Computed values

tetragonal Hf1 Pb2 Se4 [I4/mmm] by HSE06 → atomic volume 28.7 Å³ per atom
monoclinic Au2 Hg1 S3 Se1 Si1 [Cm] by r²SCAN → atomic volume 23.9 Å³ per atom
tetragonal As2 In3 P1 [I-4m2] by r²SCAN → atomic volume 27.6 Å³ per atom
MnTiF6 [R-3] by HSE06 → atomic volume 15.7 Å³ per atom
tetragonal Mn1 Pd4 Sc5 [P4/mmm], FM by r²SCAN (remark: doubtful) → atomic volume 18.1 Å³ per atom
monoclinic germanium [C2/m] by CHGNet 0.3.0 (machine-learned potential) → atomic volume 24.8 Å³ per atom; vs experiment: Ge (Fd-3m): volume 22.63 Å³/atom (298 K, diffraction)
tetragonal ordered In0.5Al0.5Se [P4/mmm] by PET-OMat-S (machine-learned potential) → atomic volume 23.5 Å³ per atom
Ba2CoAuN [P4/mmm], -1% biaxial strain in the (001) plane by r²SCAN → atomic volume 23.0 Å³ per atom
Cu2InGaO4 [R-3m] by HSE06 → atomic volume 12.3 Å³ per atom
spinel CdIn2O4 [Fd-3m], at 12 GPa by PBEsol → atomic volume 12.9 Å³ per atom; vs experiment: CdIn2O4 (Fd-3m) at ambient pressure: volume 13.75 Å³/atom (diffraction)
tetragonal In1 Ni8 [I4/mmm], without spin polarization by r²SCAN → atomic volume 11.4 Å³ per atom
orthorhombic Cu1 La2 Ni1 Si4 [Amm2] by MACE-MPA-0 (machine-learned potential) → atomic volume 18.5 Å³ per atom
Rh3IrAl4 [P4/mmm], -1% biaxial strain in the (110) plane by CHGNet 0.3.0 (machine-learned potential) → atomic volume 13.5 Å³ per atom
orthorhombic Co1 Mg1 Sn2 [Cmcm] by PET-OMat-S (machine-learned potential) → atomic volume 19.6 Å³ per atom
PuAl [P4/mmm] by PBEsol → atomic volume 19.9 Å³ per atom
orthorhombic Ni2 Si1 V1 [Pmc21] by PBEsol → atomic volume 11.5 Å³ per atom